Computed values

clinoenstatite (MgO₃Si) by DFT-PBEsol → volume 10.4 A^3/atom [expt.: volume = 10.41 Å³/atom (diffraction)]
TaMoC2 [P4/mmm] by DFT-r2SCAN → volume 10.7 A^3/atom
antiperovskite Mn3PdN [Pm-3m] by DFT-r2SCAN (remark: not the ground state; doubtful) → volume 12.8 A^3/atom [expt.: volume = 12.60 Å³/atom (diffraction)]
trigonal Al₂BSb₃ [P3m1] by MACE-MPA-0 (machine-learned potential) → volume 26.1 A^3/atom
GeSiO4 [C2/m] by PET-MAD-S 1.6 (machine-learned potential) → volume 9.4 A^3/atom
rhombohedral CaCeCo₂O₆ [R32], under 2 GPa by PET-OMat-S (machine-learned potential) → volume 10.4 A^3/atom
tetragonal MnPtSn [P4₂/mmc] by DFT-r2SCAN → volume 20.3 A^3/atom [expt.: MnPtSn (F-43m): volume = 20.47 Å³/atom (diffraction)]
trigonal PSTe₂Y₂ [P3̄m1] by DFT-PBEsol → volume 23.7 A^3/atom
orthorhombic Ge₂NiPd [Pmn2₁], under biaxial strain of -3.6% in the (001) plane by DFT-PBEsol → volume 14.2 A^3/atom
monoclinic Al₆As₆GaP [Cm] by DFT-r2SCAN → volume 22.5 A^3/atom
trigonal B₂NP [P3m1], under biaxial strain of +1% in the (112̄0) plane by GFN1-xTB (tight binding) → volume 9.1 A^3/atom
TaMoN2 [Imm2], +1.2% uniaxial strain along [010] by DFT-PBEsol → volume 10.3 A^3/atom